Calculated properties

According to GGA-PBEsol, Ti2Si3C5 in P3m1 (+1% uniaxial strain along [0001]) (remark: doubtful) has a low-frequency dielectric constant of 18.3. At the GGA-PBEsol level, wurtzite gallium phosphide (+1.5% uniaxial strain along [1-100], other dimensions held) shows a mean nearest-neighbour (NN) spacing of 2.361 Å, a d_min(Ga–first shell) of 2.361 Å and a first-shell Ga bond distance (max.) of 2.370 Å. According to GGA-PBE, Ba3SnTi2O9 in P4/mmm (+1% biaxial strain in the (100) plane, other dimensions held) has a calculated band gap of 1.76 eV. At the vdW-DF-C09 level, ordered Mg0.25Cd0.75S in Pm (on the lattice of MgZn3S4) shows an average electron effective mass of 0.19 mₑ. At the MACE-MPA-0 (machine-learned potential) level, ordered In0.5Al0.5As0.875Sb0.125 in Pm (+1% biaxial strain in the (001) plane, other dimensions held) shows a total energy per atom referenced to zero strain of 2.076 meV/atom and a mean in-plane normal stress in the tension-positive convention of 1.206 GPa. According to GW (G0W0@PBE), zinc-blende cadmium telluride has a calculated band gap of 1.20 eV. Experimentally, CdTe (F-43m) has a band gap of 1.5 eV (zinc blende). According to GGA-PBE, GeHf3O8 in Cmcm has a density of 8.514 g/cc, a mean nearest-neighbour (NN) spacing of 1.995 Å, an a-axis length of 6.327 Å, a length of lattice vector b of 13.44 Å and a c-axis length of 6.752 Å. According to GGA-PBEsol, ordered PbZr0.5Ti0.5O3 in I4mm has a formation energy from the elements of -2.45 eV/atom. According to GGA-PBE, Lu3V3C5 in P6_3/mmc has an a-axis length of 3.449 Å and a c-axis length of 28.17 Å. According to DFT-LDA, GeSc4Te7 in P-3m1 has a calculated band gap of 0.35 eV. At the GFN1-xTB (tight binding) level, boron nitride (BN) in P-6m2 (+1.5% biaxial strain in the (0001) plane) shows a mean atomic volume of 9.5 Å3/atom. As measured, unstrained BN (F-43m) has a volume of 5.91 Å³/atom (diffraction). At the WC level, Ge2SbGaTe5 in P3m1 (-0.75% biaxial strain in the (0001) plane) shows a near-Fermi-level density of states (DOS, window half-width ≈ 0.2 eV) of 0.303 states/eV per atom. At the HSE06@PBE level, ZrPtS2Se2 in P3m1 shows a calculated lowest direct band-gap energy E_dir of 1.813 eV. At the GW (G0W0@PBE) level, Ge2STe in Cm (-0.75% biaxial strain in the (100) plane) shows a calculated lowest direct band-gap energy E_dir of 0.505 eV. According to MACE-MPA-0 (machine-learned potential), SrPbZrTiO6 in P4mm has a mean atomic volume of 13.9 Å3/atom. According to GGA-PBEsol, Pb2TiSnO6 in I4mm has an a-axis length of 5.652 Å, a c-axis length of 8.083 Å, a density of 8.706 g/cc, a mean nearest-neighbour (NN) spacing of 2.073 Å, a d_min(O–first shell) of 1.873 Å and a first-shell O bond distance (max.) of 2.058 Å. At the MACE-MPA-0+D3(BJ) (machine-learned potential) level, GeSiC2 in P-6m2 (-0.75% biaxial strain in the (0001) plane) (remark: doubtful: it relaxed to a cell whose proportions differ from the given one's by over 8%) shows a total energy per atom referenced to zero strain of 2.904 meV/atom and a mean in-plane normal stress in the tension-positive convention of -4.133 GPa. According to PBE+D3(BJ)+U, Zn6S2Se3Te in P3m1 (+1.5% shear strain between [0001] and [1-100]) has a calculated lowest direct band-gap energy E_dir of 0.550 eV. At the GW (G0W0@PBE) level, ordered Ge0.25Si0.75 in P3m1 (+1.6% uniaxial strain along [0001]) shows a calculated lowest direct band-gap energy E_dir of 1.325 eV. According to PBE0@PBE, LiNbO3-type lithium tantalate (remark: doubtful: the k-points may have missed a band edge, or a crossing of bands) has a calculated band gap of 6.33 eV. In experiments on it, the band gap is 4.8 eV (powder, UV-vis diffuse reflectance). According to PET-OMat-S+D3(BJ) (machine-learned potential), sulfur (S) in P3_221 has a mean atomic volume of 23.0 Å3/atom. In experiments on S (Fddd), the volume is 25.78 Å³/atom (diffraction). According to GGA-PBEsol, spinel LiV2O4 (-0.75% biaxial strain in the (001) plane) has a mean atomic volume of 9.6 Å3/atom. Experiment gives unstrained LiV2O4 (Fd-3m) a volume of 10.00 Å³/atom (295 K, diffraction). According to AM05, Mg4Zn3O7 in Imm2 (+1% biaxial strain in the (010) plane) has a calculated lowest direct band-gap energy E_dir of 2.247 eV. According to PBE+D3(BJ), WMo2ReSe8 in P-6m2 has a mean atomic volume of 19.6 Å3/atom.